Computed values

CdPSe₃ (R3̄, No. 148), sulfur substituting for phosphorus, doped with 25% sulfur | TPSS (remark: doubtful: the moment doesn't fit the electron count, so bands are partly filled on this k-mesh) | total spin magnetic moment of the cell 0.876 Bohr magnetons | maximum local spin moment 0.157 Bohr magnetons
rock-salt InN (Fm-3m), (001) surface, 14.0 Å film | DFT (PBEsol) | theoretical E_gap 0.0 eV [experiment: bulk InN (P63mc): band gap 0.7 eV (300 K, direct)]
ordered In₀.₅Ga₀.₅S₀.₅Se₀.₅ (R3m, No. 160) | PBE+D3(BJ) | mh* (harmonic average over directions) 0.221 mₑ
intermetallic AgAu₂ (Immm, No. 71), gallium substituting for gold, doped with 5.56% gallium | DFT (PBEsol) | lattice constant a 2.828 Å | b lattice parameter 4.180 Å | unit-cell parameter c 8.531 Å | average distance from the dopant site to its 12 nearest neighbors 2.858 Å | atomic volume change ΔΩ/Ω0 -0.197 %
NbW2MoSe8 (P-6m2), neutral Se-on-W antisite, 36-atom cell | r²SCAN+D3(BJ) | average outward relaxation of the first-neighbor shell around the defect 0.138 Å | largest host-atom relaxation distance 0.205 Å
HfZrSnSe6 (P3m1), neutral Se vacancy (site 5 of 6), 36-atom cell | DFT (PBE) (remark: doubtful: the moment doesn't fit the electron count, so bands are partly filled on this k-mesh) | total spin magnetic moment of the cell 1.442 Bohr magnetons | maximum local spin moment 0.475 Bohr magnetons
yttrium indium nitride YInN₂ (I4₁/amd, No. 141), (001)-oriented surface, 7.0-Å-thick slab | DFT (PBE) | E_surf 1.0 J m⁻²
β-MoSi2 (P6222), (0001) surface, 4.4 Å film | DFT (PBE) | E_vac − EF 4.2 eV [experiment: MoSi2 (I4/mmm): work function 4.73 eV]
InBP₂ (R3m, No. 160), neutral boron-on-phosphorus antisite (4-fold site), relative to the pure elements, supercell of 28 atoms | PET-MAD-S 1.6 (machine-learned potential) | formation energy E_f 1.3 eV
AuSbTe₂ (R3m, No. 160), nickel substituting for gold, 1-in-7 replacement | DFT (PBEsol) | lattice constant a 4.102 Å | unit-cell parameter c 21.43 Å | average distance from the dopant site to its 6 nearest neighbors 2.555 Å | atomic volume change ΔΩ/Ω0 -1.628 %
yttrium aluminum nitride Y₃AlN₄ (R3̄m, No. 166), (112̄0)-oriented surface, 5.0-Å-thick slab | HSEsol | CBM depth below vacuum 2.5 eV
intermetallic Ni₃Zn₂Sn₂ (C2/m, No. 12) | DFT-LDA | heat of formation -0.1 eV atom⁻¹
ordered HfSnS₁.₅Se₂.₅ (Cm, No. 8), sheet, 1 ML | r²SCAN+D3(BJ) | mh* (harmonic average over directions) 0.344 mₑ
(110)-oriented intermetallic PtNiZn₂ surface (Pmmm, No. 47), 4.3-Å-thick slab | DFT (PBEsol) | E_surf 1.6 J m⁻²
ordered Sn₀.₅Ge₀.₅Sb₂Se₄, silicon substituting for antimony (site 3 of 4) in a sheet, doped with 25% silicon | DFT (PBEsol) (remark: doubtful) | E_vac − EF 5.2 eV
stishovite (silica) | DFT (PBE) | mean atomic volume 8 Å^3/atom [experiment: volume 7.79 Å³/atom (diffraction)]
ordered Ta₀.₄Nb₀.₆N (Amm2, No. 38) | PET-MAD-S 1.6 (machine-learned potential) | bulk modulus B0 273 GPa
bismuth gold oxide BiAuO₃ (Ama2, No. 40) | DFT (PBEsol) | mh* (harmonic average over directions) 0.908 mₑ
W6Re (P-1), Cr substituting for Re, 1 in 4 | DFT (PBEsol) | density of states within about 0.4 eV of the Fermi energy 0.633 states/eV per atom
Y2NiPtSb2 (P-4m2) | r²SCAN+rVV10 | mean atomic volume 22 Å^3/atom
willemite-II silicon nitride (I4̄3d, No. 220), neutral nitrogen-site vacancy, 28-atom simulation cell | r²SCAN+D4 | theoretical widest band gap in the vicinity of the Fermi level 2.043 eV | theoretical gap between the highest occupied and lowest unoccupied levels 0.000 eV [experiment: undoped Si3N4 (amorphous): band gap 5.0 eV (approximate value)]
diamond (carbon), (111)-oriented surface, slab thickness 4.1 Å, H-passivated | MACE-MPA-0+D3(BJ) (machine-learned potential) | E_surf with the bulk solid and H₂ molecules as reference states -1.373 J m⁻²
hafnium molybdenum nitride HfMoN₂ (P6̄m2, No. 187) | DFT (PBEsol) | lattice constant a 2.975 Å | unit-cell parameter c 5.498 Å | mass density 11.92 g cm⁻³ | average nearest-neighbor distance 2.180 Å | min. internuclear distance 2.159 Å
cobalt nickel silicide CoNi₂Si₆ (I4/mmm, No. 139) | DFT (PBE) | lattice constant a 3.824 Å | unit-cell parameter c 16.14 Å | mass density 4.853 g cm⁻³ | average nearest-neighbor distance 2.324 Å | min. internuclear distance 2.320 Å
indium aluminum arsenide InAl₂As₃ (C222, No. 21) | DFT (PBEsol) | theoretical widest band gap in the vicinity of the Fermi level 1.055 eV | theoretical gap between the highest occupied and lowest unoccupied levels 1.055 eV
ordered Ge₀.₈Si₀.₂ (Imma, No. 74), neutral interstitial silicon, 30-atom simulation cell | DFT (PBEsol) | largest host-atom relaxation distance 1.496 Å
intermetallic Mo₃Mn₃Pt₂ (P6̄m2, No. 187) | DFT (PBEsol) | density of states within about 0.4 eV of the Fermi energy 0.897 states/eV per atom
ZnNi₂O₄ spinel | CHGNet 0.3.0 (machine-learned potential) | mean atomic volume 10 Å^3/atom
CsTlClI (P4mm, No. 99) | r2SCAN meta-GGA | mean atomic volume 47 Å^3/atom
CoCuSi2 (Pmc21), (010) surface, 17.0 Å film | DFT (PBEsol) | density of states within about 0.2 eV of the Fermi energy 0.428 states/eV per atom
(112̄0)-oriented intermetallic AgAl surface (R3̄m, No. 166), 8.7-Å-thick slab | r2SCAN meta-GGA | density of states within about 0.2 eV of the Fermi energy 0.389 states/eV per atom
cobalt nickel sulfide CoNi₂S₄ (I4₁/amd, No. 141) | DFT (PBE) | density of states within about 0.4 eV of the Fermi energy 0.555 states/eV per atom